Simulation summary

| crystal | space group | case | functional | remark | result | observed |
|---|---|---|---|---|---|---|
| ScAlN₂ | No. 160 | (0001) plane strained biaxially by +3% | BEEF-vdW | without LO-TO splitting | top optical phonon 657 cm⁻¹ | - |
| YCuIn | No. 194 | - | r2SCAN | - | bulk modulus 77 GPa | - |
| SbRh₃ | No. 221 | (001) plane strained biaxially by -2.4% | HISS | - | lowest optical phonon at the zone centre (negative if imaginary) 127.9 cm⁻¹ | - |
| ottemannite (ditin trisulfide) | - | +1.5% axial strain in the [010] direction | PBEsol | - | volume 23 Å³ per atom | unstrained Sn2S3 (Pnma): volume 23.34 Å³/atom (diffraction) |
| Pd₂NiAl₃ | No. 123 | - | r2SCAN | - | density of states within about 0.2 eV of the Fermi level 0.344 states/eV per atom; Drude plasma energy (mean over directions) 7.319 eV; Drude plasma energy (in the basal plane) 7.568 eV; Drude plasma energy (along c) 6.793 eV; resistivity times mean free path, ρλ (mean over directions) 8.598 10⁻¹⁶ Ω m²; resistivity times mean free path, ρλ (in the basal plane) 7.962 10⁻¹⁶ Ω m² | - |
| AlGaN2 | P4/nmm | 2 + 2 superlattice | PBEsol | - | calculated band gap 2.0 eV | - |
| HfTi₅C₃N₃ | No. 99 | - | r2SCAN | - | resistivity at 300 K 26 μΩ cm | - |
| ScMg2Sb | P4/mmm | - | rev-vdW-DF2 | - | density of states within about 0.2 eV of the Fermi level 0.630 states/eV per atom; mean Fermi velocity 4.992 10⁵ m/s | - |